[DFT (PBE)] Mg2GeSnO6 [Cc, no. 9], biaxial ε∥ = +1%, (100) plane (remark: doubtful): hole mass (harmonic mean over directions) = 5.585 m_e
[PET-OMat-S (machine-learned potential)] NaRu3Si2 (sodium ruthenium silicide) [P6/mmm, no. 191]: bulk modulus = 149 GPa
[MACE-MPA-0 (machine-learned potential)] NaBiTi2O6 (sodium bismuth titanium oxide) [P4mm, no. 99]: lowest optical phonon at the zone centre (negative if imaginary) = 88.05 cm⁻¹
[MACE-MPA-0 (machine-learned potential)] Mg8S4Se3Te [P3m1, no. 156] (remark: without LO-TO splitting): highest zone-center phonon frequency = 376 cm⁻¹
[DFT (PBEsol)] Mg3ZnO4 [P4/mmm]: volume = 10 Å³ per atom
[HSE06 hybrid DFT] YAl3Ga2N6 (yttrium aluminum gallium nitride) [P3m1, no. 156]: calculated smallest direct gap = 2.231 eV
[DFT (PBEsol)] Mg3NAs [Pnma, no. 62]: hole mass (harmonic mean over directions) = 0.215 m_e
[DFT (PBE)] ScZnAlO4 (scandium zinc aluminum oxide) [R3m, no. 160]: mean electron effective mass = 0.41 electron masses
[DFT (PBE)] CuAlCr4S8 (copper aluminum chromium sulfide) [F-43m, no. 216], biaxial ε∥ = +1.5%, (001) plane: net magnetic moment = 0.9 μB per atom
[DFT (PBEsol)] Sn2Ge5Pb [R3m, no. 160]: formation energy = 0.1 eV per atom
[DFT (PBEsol)] wurtzite ZnO [P63mc]: shear modulus (Hill average) = 40.72 GPa, Young's modulus (Hill average) = 111.7 GPa, elastic constant C11 = 204.4 GPa, elastic constant C12 = 124.1 GPa, elastic constant C13 = 110.2 GPa [measured: shear modulus 45 GPa (wurtzite), Young's modulus 123.5 GPa (ceramic, pore-free), C11 209.7 GPa (single crystal, 300 K), C12 118 GPa (wurtzite, single crystal), C13 105 GPa (wurtzite)]
[DFT (PBE)] Y6Ni2Cd [Immm]: net magnetic moment = 0.0 μB per atom
[EAM (force field)] h-TiAl2: lowest optical phonon at the zone centre (negative if imaginary) = 201.8 cm⁻¹
[DFT (PBEsol)] ZrPdGe2 (zirconium palladium germanide) [Pmc21, no. 26]: volume = 17 Å³ per atom
[rigid-ion Morse (force field)] SrCaZr2O6 (strontium calcium zirconium oxide) [P4mm, no. 99] (remark: doubtful): volume = 14 Å³ per atom
[MACE-MPA-0 (machine-learned potential)] Mn2FeSb (manganese iron antimonide) [F-43m, no. 216]: volume = 14 Å³ per atom
[r2SCAN meta-GGA] Te2Ta2O9 [Fdd2], on the lattice of Te2V2O9: hole mass (harmonic mean over directions) = 1.358 m_e
[HSE06@PBE] CdZn5O6 [Cm], -4.5% biaxial strain in the (010) plane, other dimensions held: calculated band gap = 2.2 eV
[DFT (PBE)] Ba2FeNbO6 (barium iron niobium oxide) [P4/mmm, no. 123], biaxial ε∥ = -3%, (001) plane: volume = 13 Å³ per atom
[PBEsol+SOC] L12 TiPd3: mean Fermi velocity = 2.376 10⁵ m/s
[LDA+SOC] 4H-GeC, biaxial ε∥ = +2%, (0001) plane: calculated smallest direct gap = 2.512 eV
[DFT-LDA] CuFeV4O12 (copper iron vanadium oxide) [P-1, no. 2]: longest distance from O to its first shell of neighbours = 2.004 Å
[DFT-LDA] TlO4Cl [F-43m, no. 216], biaxial ε∥ = +1.5%, (001) plane: mean electron effective mass = 0.75 electron masses
[DFT (PBE)] Zr3Si5Ge8 [Pmm2]: density = 4.321 g/cm³, mean distance to the nearest neighbour = 2.464 Å, lattice constant a = 3.861 Å, lattice constant b = 7.869 Å, lattice constant c = 12.59 Å, mean distance from the Zr site to its 4 nearest neighbours = 2.714 Å
[DFT (PBEsol)] YNbO4 (yttrium niobium oxide) [P-4m2, no. 115] (remark: doubtful): hole mass (harmonic mean over directions) = 1.367 m_e
[CHGNet 0.3.0 (machine-learned potential)] Ca3WO6 [R-3], +1% biaxial strain in the (0001) plane: volume = 15 Å³ per atom [measured: unstrained Ca3WO6 (P21/c): volume 12.91 Å³/atom (diffraction)]
[DFT-LDA] Pd-Au-Sn compound PdAuSn8 [C222, no. 21]: formation energy = -0.2 eV per atom
[r2SCAN meta-GGA] ordered Hf0.2Zr0.8N [R-3m, no. 166], biaxial ε∥ = +2%, (0001) plane: density of states within about 0.2 eV of the Fermi level = 0.327 states/eV per atom
[HSE06@PBE] BeGeP2 [I-42d, no. 122]: calculated smallest direct gap = 1.889 eV
[HSE06@PBE] zinc-blende AlAs [F-43m, no. 216], pressure: 6 GPa: calculated band gap = 2.0 eV [measured: AlAs (zincblende, F-43m) at ambient pressure: band gap 2.15 eV (300 K, indirect)]
[rev-vdW-DF2] NbW2MoTe8 (niobium tungsten molybdenum telluride) [Pmm2, no. 25]: density = 8.439 g/cm³, mean distance to the nearest neighbour = 2.748 Å, lattice constant a = 3.588 Å, lattice constant b = 13.94 Å, lattice constant c = 6.206 Å, mean distance from the Te site to its 3 nearest neighbours = 2.759 Å
[PET-OMAD-S (machine-learned potential)] CuAu-ordered CuInS2, -2% uniaxial strain parallel to [100]: energy relative to the unstrained cell = 1.924 meV/atom, uniaxial stress, positive in tension = -1.458 GPa